First-principles data

Calculations on Ca2Hf2O3S3 (Fmm2) with DFT (PBEsol) (remark: doubtful) yield a hole mass (harmonic mean over directions) of 0.704 m_e. Calculations on CH7N7O4 (Pc) (-2% biaxial strain parallel to (001)) with r²SCAN+D3(BJ) (remark: doubtful) yield a hole mass (harmonic mean over directions) of 4.158 m_e. With r2SCAN meta-GGA, we obtain for Ag3Zn6Ga2BO12 (I222) (+0.75% biaxial strain in the (010) plane) a calculated smallest direct gap of 0.489 eV. Calculations on intermetallic NbCu3Al2 (P6_3/mmc) with DFT (PBEsol) yield a lowest optical phonon at the zone centre (negative if imaginary) of 60.77 cm⁻¹. With PET-OMat-S+D3(BJ) (machine-learned potential), we obtain for BeCdSeTe (R3m) an energy of formation of -0.29 eV/atom. With DFT (PBEsol), we obtain for Ag3VO4 (silver vanadium oxide) (Imm2) a density of 5.878 g/cm³, a mean distance to the nearest neighbour of 1.882 Å, a lattice constant a of 6.936 Å, a lattice constant b of 7.083 Å, a lattice constant c of 5.043 Å and a mean distance from the Ag site to its first shell of neighbours of 2.376 Å. Calculations on LiO2P (P2_1/m) with r²SCAN+D3(BJ) yield a hole mass (harmonic mean over directions) of 1.574 m_e. With WC, we obtain for AsSU (P4/nmm) a net moment of 0.74 μB/atom. In experiments on it, the saturation moment per atom is 0.39 μB (4.2 K, spontaneous moment from easy-axis magnetisation). Calculations on intermetallic Hf2Zn3Al3 (Pmmm) with SCAN (remark: doubtful: it includes the strain energy of another functional's geometry) yield an energy of formation of -0.41 eV/atom. In the lab, Hf2Zn3Al3 (alloy, Pm-3m) shows a formation enthalpy of -360.8 kJ/mol (300 K, direct drop calorimetry). With SOGGA, we obtain for AsGe2Mg2P3 (Amm2) (ordered, space group P1, 50% unlike pairs) (remark: doubtful: it includes the strain energy of another functional's geometry) an energy relative to the C2 order of 120.9 meV/atom. Calculations on C22H32Se4 (P-1) (lattice fixed to that of C22H32S4) with rVV10 (remark: doubtful) yield a mean electron mass of 3.55 m_e. With HSE06+D3(BJ), we obtain for TaI5 (P-1) (at 6 GPa) a calculated band gap of 1.02 eV.